First-principles data

Sb2S3 (C2/m), +3% biaxial strain in the (001) plane, other dimensions held
functional: r2SCAN+D3(BJ)
remark: without LO-TO splitting
highest optical phonon frequency at Γ: 341 cm-1

tetragonal ZnCdMg2O4 (P4mm, #99)
functional: RPBE
remark: without LO-TO splitting
highest optical phonon frequency at Γ: 543 cm-1

ScInO3 (P63/mmc)
functional: r²SCAN
remark: without LO-TO splitting
highest optical phonon frequency at Γ: 652 cm-1

α-quartz SiO2
functional: PBEsol
remark: without LO-TO splitting
highest optical phonon frequency at Γ: 1140 cm-1
experimental value: highest zone-centre phonon = 1157 cm⁻¹ (1.5 K, infrared reflectivity fit)